DFT results

Crystal; Symmetry; Theory; ΔH_f [eV atom⁻¹]; measured
B2 RuGa; Pm-3m; r2SCANh; -0.4; formation enthalpy -70.8 kJ/mol (give or take 0.024, by direct synthesis calorimetry)
orthorhombic Sr2Si5N8; Pmn21; LDA; -1.5; -